[SevenNet-l3i5 (machine-learned potential)] cubic K2SiF6 in Fm-3m: volume = 16 Å³ per atom [expt.: volume = 14.99 Å³/atom (diffraction)]
[PET-OMAD-S (machine-learned potential)] Al1 Hf2 Ru3 in No. 164: volume = 15 Å³ per atom
[PET-MAD-S 1.6 (machine-learned potential)] C2 Si1 Ti1 in No. 160: volume = 12 Å³ per atom
[PET-OMat-S (machine-learned potential)] SrZn2Sb2 in P-3m1: volume = 28 Å³ per atom [expt.: volume = 27.06 Å³/atom (diffraction)]
[AM05] I3 Sr1 Tl1 in No. 63: volume = 42 Å³ per atom
[PBE+D3] MgCdHgTe3 in C222: volume = 34 Å³ per atom
[MACE-MPA-0 (machine-learned potential)] CoAgCu in P3m1 (remark: not the ground state): volume = 14 Å³ per atom
[DFT-r2SCAN] rhombohedral K2Sn2O3 in R-3m: volume = 21 Å³ per atom [expt.: volume = 21.28 Å³/atom (diffraction)]
[PET-OMat-S (machine-learned potential)] cubic CsHgCl3 in Pm-3m: volume = 31 Å³ per atom [expt.: volume = 32.20 Å³/atom (diffraction)]
[DFT-PBE] beta-CuCl: volume = 20 Å³ per atom [expt.: volume = 21.25 Å³/atom (diffraction)]
[MACE-MPA-0 (machine-learned potential)] Al6 Ti1 W1 in No. 12: volume = 15 Å³ per atom
[PET-OMAD-S (machine-learned potential)] bcc Ag: volume = 17 Å³ per atom [expt.: Ag (Fm-3m): volume = 17.05 Å³/atom (293 K, diffraction)]
[DFT-PBEsol] Hf3ZrCN in Amm2: volume = 16 Å³ per atom
[DFT-PBEsol] B8AsP3Sb4 in I-4m2: volume = 15 Å³ per atom
[DFT-PBEsol] Fe in No. 225 (remark: doubtful): volume = 10 Å³ per atom [expt.: Fe (Im-3m): volume = 11.77 Å³/atom (300 K, diffraction)]
[DFT-PBE] F6 Fe1 Li1 Rb2 in No. 164: volume = 16 Å³ per atom [expt.: F6 Fe1 Li1 Rb2 (R-3m): volume = 14.37 Å³/atom (diffraction)]